DFT results

PBEsol gives substitutional Pb on the Sb site in a sheet of Bi4Sb2Te9 (1 in every 4 substituted) an a of 4.331 Å, a cell parameter along the b axis of 11.40 Å, a thickness t measured between outermost atomic centres of 7.564 Å, an average bond length at the dopant site (6 nearest neighbors) of 3.171 Å and a ΔA_atom/A_atom of 0.342 %.

PBEsol gives F substituting for O (site 2 of 2) in SrTiO3 (space group P4/mbm) (1 in 18) an a of 5.508 Å, a lattice constant c of 3.926 Å, an average bond length at the dopant site (2 nearest neighbors) of 2.091 Å and a volume change per atom of 0.735 %.

RPBE gives an ultrathin sheet of Hf2SnS6 an electron affinity χ of 5.3 eV.

Experiment gives Bi2Se2Te (alloy, R-3m) a band gap of 0.25 eV (ARPES at 10-80 K). HSE06@PBE predicts that tetradymite-type Bi2Se2Te has a calculated bandgap of 1.0 eV.

LDA predicts that a neutral O interstitial defect in ordered InSb0.75As0.25 (space group P-43m, #215) (32-atom cell, μi = μi(pure element)) (remark: doubtful: it includes the strain energy of another functional's geometry) has an E_form of -1.5 eV.

WC gives Li8HfO6 (space group R-3, #148) a calculated bandgap of 5.5 eV.

PBE+D3 predicts that the (11-20) AlB2P3 surface (space group P3m1, #156) (8.5 Å thin film) has an ionization potential of 5.2 eV.

r²SCAN gives a neutral vacancy on the Sc sublattice (6-fold site) in Sc3C2F (space group P-3m1, #164) (24 atoms per supercell) a cell spin magnetic moment of 3 Bohr magnetons and a maximum atom-resolved spin moment of 0.354 Bohr magnetons.